Simulation summary

We ran DFT (r2SCAN) on Cs2PdBr4 [P4/mmm] and found that its volume per atom is 42.9 Å³ per atom.

When CaFe$_2$SiO$_6$ [#5] is calculated with r2SCAN+U, the net magnetization is 0.00 μ_B/atom.

We ran r2SCAN+rVV10 on Cs$_2$PdF$_6$ [#164] and found that its bulk modulus B$_0$ is 30 GPa.

When RbAgF$_3$ [#140] is calculated with DFT (r2SCAN), the crystallographic density D$_x$ is 5.03 g/cm^3, the atomisation energy per atom is 3.32 eV atom⁻¹ and the D(E$_F$) is 0.223 per eV per atom.

When SrFe$_2$P$_4$ [#139] is calculated with DFT (PBE), the volume per atom is 16.9 Å³ per atom.

We ran r2SCAN+U on spinel Co$_2$SiO$_4$ and found that its volume per atom is 9.7 Å³ per atom. Measurements on Co2SiO4 (Pnma) find a volume of 10.56 Å³/atom (300 K, diffraction).

When CsI [#225] is calculated with hybrid DFT (HSE06), the net magnetization is 0.00 μ_B/atom.

When NbNS [#59] is calculated with r2SCAN+rVV10, the net magnetization is 0.00 μ_B/atom.